First-principles data

When PbSnBr₆ (R3) is calculated with PBE+D3 (remark: without LO-TO splitting), the highest phonon wavenumber at q = 0 (without LO–TO splitting) is 187 cm-1.
We ran rigid-ion Morse (force field) on spinel ZnSc₂O₄ (remark: without LO-TO splitting) and found that its highest phonon wavenumber at q = 0 (without LO–TO splitting) is 742 cm-1.
When cubic Cs3Sb (Fm-3m) (+0.8% biaxial strain in the (110) plane) is calculated with GGA-PBE (remark: without LO-TO splitting), the highest phonon wavenumber at q = 0 (without LO–TO splitting) is 65 cm-1.
When ordered In₀.₂Ga₀.₈P (I4̄m2) is calculated with PET-OMAD-S+D3(BJ) (machine-learned potential) (remark: without LO-TO splitting), the highest phonon wavenumber at q = 0 (without LO–TO splitting) is 378 cm-1.
When Pb₂SnSe₃ (Immm) is calculated with LDA (remark: without LO-TO splitting), the highest phonon wavenumber at q = 0 (without LO–TO splitting) is 141 cm-1.
We ran MACE-MPA-0 (machine-learned potential) on MgGeNAs (P3m1) (remark: without LO-TO splitting) and found that its highest phonon wavenumber at q = 0 (without LO–TO splitting) is 639 cm-1.
We ran GGA-PBEsol on LiI (Fm-3m) (remark: without LO-TO splitting) and found that its highest phonon wavenumber at q = 0 (without LO–TO splitting) is 163 cm-1. In experiments on LiI (Fm-3m), the highest zone-centre phonon is 144 cm⁻¹ (film, far-infrared transmission).
We ran PET-MAD-S 1.6 (machine-learned potential) on In5GaSb6 (Cm) (remark: without LO-TO splitting) and found that its highest phonon wavenumber at q = 0 (without LO–TO splitting) is 195 cm-1.
When Ca₂InTaO₆ (P4/mmm) is calculated with r2SCAN+rVV10 (remark: without LO-TO splitting), the highest phonon wavenumber at q = 0 (without LO–TO splitting) is 845 cm-1.
When zinc blende Si₀.₅Ge₀.₅ (F4̄3m) ((110) in-plane biaxial strain of +2.4%) is calculated with GFN1-xTB (tight binding) (remark: without LO-TO splitting), the highest phonon wavenumber at q = 0 (without LO–TO splitting) is 322 cm-1. Measurements on Si0.5Ge0.5 (diamond-type random alloy, Fd-3m) find a highest zone-centre phonon of 490 cm⁻¹ (film, 300 K, Raman scattering).
We ran LDA on BaSn₂Bi₂ (P3̄m1) (remark: without LO-TO splitting) and found that its highest phonon wavenumber at q = 0 (without LO–TO splitting) is 101 cm-1.
We ran SevenNet-0 (machine-learned potential) on wurtzite GaAs (P63mc) (-1.6% uniaxial strain along [1-100]) (remark: without LO-TO splitting) and found that its highest phonon wavenumber at q = 0 (without LO–TO splitting) is 222 cm-1. Experiment gives GaAs (P63mc) a highest zone-centre phonon of 267 cm⁻¹ (nanostructure, Raman scattering at room temperature).